{"compound": "orthorhombic CoIn2", "space_group": "Fddd, no. 70", "system": "nonmagnetic calculation", "experiment": "CoIn2 (Fddd): volume 18.46 Å³/atom (diffraction)", "method": "DFT (PBE)", "average volume per atom [Å^3/atom]": 18.6}
{"compound": "tetragonal NiMnTeO6", "space_group": "P42nm, no. 102", "method": "DFT (r2SCAN)", "density [g/cm^3]": 6.09, "cohesive energy per atom [eV atom⁻¹]": 4.46}